With HSE06@PBE, we obtain for AgYO2 (P63/mmc) (-1.5% biaxial strain in the (11-20) plane, other dimensions held) a theoretical smallest direct gap of 4.306 eV.
Calculations on FeVSi₂ (#4) with DFT (r2SCAN) (remark: doubtful: it includes the strain energy of another functional's geometry) yield a ΔE_f of -0.3 eV atom⁻¹.
Calculations on BaPbZr₂O₆ (#123) with DFT (LDA) yield a volume of 14 Å3/atom.
Calculations on zinc-blende ZnS (F-43m) with GW (G0W0 from PBE) yield a theoretical bandgap energy of 3.1 eV. In experiments on it, the band gap is 3.6 eV (sphalerite).
With DFT (r2SCAN), we obtain for HgAl₂CSi (#156) (at 3 GPa) a ρ_calc of 5.702 g/cm³, an average nearest-neighbor distance of 2.288 Å and a mean distance between the mercury site and the 9 closest atoms of 3.220 Å.
With PET-MAD-S 1.6 (machine-learned potential), we obtain for SnZnTe₂ (#115) a ΔE_f of -0.2 eV atom⁻¹.
Calculations on Mg₂CdZnO₄ (#12) with MACE-MPA-0 (machine-learned potential) yield a Hill shear modulus of 68.81 GPa, an isotropic Young's modulus in the Voigt–Reuss–Hill (VRH) scheme of 178.4 GPa, a highest zone-center phonon frequency of the computed cell of 581.2 cm^-1 and a ΔE vs. P4/mmm order of -30.08 meV/atom.
Calculations on Sc₅InN₆ (#10) (-1% uniaxial strain along [010]) with DFT (r2SCAN) yield a conduction-band effective mass of 0.31 m_e.
With AM05, we obtain for a nanosheet of NbMoS₃Se (+0.5% biaxial strain in its plane) an average DOS within approximately ±0.2 eV of the Fermi level of 0.553 states/eV per atom.
With PBE0@PBE, we obtain for SnI₂ (tin(II) iodide) (#62) a theoretical smallest direct gap of 3.167 eV. As measured, SnI2 (layered 2H-PbI2 type (1T) monolayer, P-3m1) has a band gap of 2.9 eV (monolayer, film, scanning tunnelling spectroscopy).
Calculations on ZrTiH₂ (#6) (-0.75% biaxial strain in the (001) plane) with DFT-PBE yield a lattice constant a of 5.679 Å, a lattice constant b of 3.101 Å, a lattice parameter c of 7.870 Å, a ρ_calc of 5.093 g/cm³, an average nearest-neighbor distance of 1.919 Å and a min. Zr–1NN distance of 2.005 Å.
With PET-OMat-S (machine-learned potential), we obtain for bcc palladium a volume of 15 Å3/atom. When Pd (Fm-3m) is measured, the volume is 14.71 Å³/atom (diffraction).